DFT results

hexagonal TaV5N6 in P-6m2, hexagonal
functional: LAK
density of states within about 0.4 eV of the Fermi level: 0.138 states/eV per atom

Be2GaN2Cl in P-6m2, on the lattice of Be2LuN2Cl
functional: MS2
computed band gap: 1.06 eV

cubic strontium hafnate in Pm-3m, cubic
functional: LDA
volume: 13.4 Å³/atom

InGaAlAs3 in Cm
functional: MACE-MPA-0 (machine-learned potential)
volume: 25.4 Å³/atom

orthorhombic Pb3ZrNb2O9 in Cmm2, orthorhombic
functional: MACE-MPA-0 (machine-learned potential)
formation energy: -2.24 eV/atom

monoclinic ordered Mg0.5Zn0.5Se in Cm, monoclinic
functional: LDA
computed band gap: 1.74 eV

Mg2STe in P3m1, +2.4% biaxial strain in the (11-20) plane
functional: PBEsol0
computed band gap: 2.61 eV

tetragonal HfZr2TiO8 in P-42m, tetragonal
functional: PBEsol
remark: doubtful
mean electron effective mass: 2.48 m_e

rhombohedral scandium aluminate (ScAlO3) in R3c, rhombohedral
functional: SevenNet-0 (machine-learned potential)
volume: 10.1 Å³/atom
measured: ScAlO3 (Pnma): volume = 9.30 Å³/atom (283 K, diffraction)

tetragonal AgO4I in I-42m, tetragonal
functional: PBE+D3(BJ)
remark: doubtful
lattice constant c: 7.112 Å
mean distance to the nearest neighbour: 1.912 Å

CoPt2Cu in Pmmm
functional: EAM (force field)
volume: 12.8 Å³/atom

Al2NP in R3m
functional: r²SCAN
formation energy: -0.83 eV/atom

tetragonal Ta3Ru2 in P4/mmm, tetragonal, external pressure of 4.5 GPa
functional: rSCAN
density of states within about 0.2 eV of the Fermi level: 0.926 states/eV per atom

tetragonal TiNbRu2 in P4/mmm, tetragonal
functional: PBE
elastic Debye temperature: 403.0 K

L10 manganese aluminum, in the MnGa lattice
functional: LDA
net magnetic moment: 1.09 μB/atom

trigonal Hf2VN3 in P-3m1, trigonal, -1.2% (11-20) biaxial strain
functional: r²SCAN
strain normal to the (11-20) plane: 1.494 %

trigonal CoPdNi in P3m1, trigonal
functional: PW91
net magnetic moment: 0.93 μB/atom

YSb in F-43m
functional: LDA
remark: doubtful: it includes the strain energy of another functional's geometry
energy relative to the rocksalt structure: 662.1 meV/atom

Pt3NiGeSi3 in Pm
functional: PBE
lattice constant a: 5.548 Å
lattice constant b: 3.597 Å
lattice constant c: 6.005 Å
density: 11.10 g/cm³
mean distance to the nearest neighbour: 2.421 Å
β of the conventional cell: 90.57 °

rhombohedral BaHgSe2 in R-3m, rhombohedral
functional: SevenNet-l3i5 (machine-learned potential)
elastic constant C44: 1.47 GPa

hexagonal germanium carbide (GeC) in P-6m2, hexagonal
functional: MACE-MPA-0 (machine-learned potential)
formation energy: 1.61 eV/atom

trigonal GeBi2Sb2Te7 in P3m1, trigonal, (0001) biaxial strain, ε∥ = +3%, ε⊥ = 0
functional: rev-vdW-DF2
remark: doubtful: the gap is so narrow that the bands may be inverted
hole mass (harmonic mean over directions): 0.113 m_e

TiWO5 in Amm2
functional: PET-OMAD-S (machine-learned potential)
lowest optical phonon at the zone centre (negative if imaginary): -354.0 cm⁻¹

tetragonal Nd2ZnVO6 in P4/mmm, tetragonal
functional: PBEsol
density of states within about 0.2 eV of the Fermi level: 1.713 states/eV per atom
spin polarisation near the Fermi level: 94.81 %
largest spin moment on one atom: 3.044 μB